Calculated properties

According to r²SCAN, rocksalt-structured GaN with 33.3% of its cation sites taken by Mg and 16.7% by Ta (zero pressure, one Ga24Mg16Ta8N48 SQS) (remark: not checked against measurements) has an a-axis length of 4.309 angstrom.
According to r²SCAN, rock-salt tin antimonide (remark: without dispersion, so weakly bound layers or chains may lie too far apart) has a unit cell dimension a of 6.137 angstrom. Measurements on SnSb (Fm-3m) find a = 6.13 Å (NaCl type).
According to HSE, Ga-substituted wurtzite AlN (50% cation-site substitution) (zero pressure, one Al24Ga24N48 SQS) (remark: not checked against measurements) has an a-axis length of 3.143 angstrom and a c of 5.081 angstrom.
At the GGA-PBEsol level, L12 lanthanum tristannide shows a unit cell dimension a of 4.734 angstrom. In the lab, LaSn3 (Pm-3m) shows a = 4.77 Å (L1_2).
At the DFT-LDA level, Pca21 Al:HfO2 (12.5% Al on the cation sublattice, 3.12% compensating V_O on the O sublattice, dopants filling adjacent (001) cation planes in sequence) (no external stress, supercell composition Hf28Al4O62) (remark: not checked against measurements) shows an a-axis length of 5.158 angstrom, a b-axis lattice parameter of 4.953 angstrom and a c of 4.970 angstrom.
According to DFT-LDA, cubic rocksalt (B1) ZnO with 16.7% cadmium substitution on the cation sublattice (zero pressure, one Zn40Cd8O48 SQS) (remark: not checked against measurements) has an a-axis length of 4.293 angstrom.
According to r²SCAN, layered hexagonal GaN doped with 33.3 cat% In, held flat (epitaxially strained to the (0001) plane of the wurtzite phase at -1% biaxial strain, single Ga32In16N48 SQS) (remark: not checked against measurements) has an a-axis length of 3.271 angstrom and a c of 5.533 angstrom.
At the r²SCAN level, PRuTi in No. 189 shows a unit cell dimension a of 6.223 angstrom and a lattice constant c of 3.663 angstrom. In experiments on it, a = 6.325 Å (powder X-ray diffraction).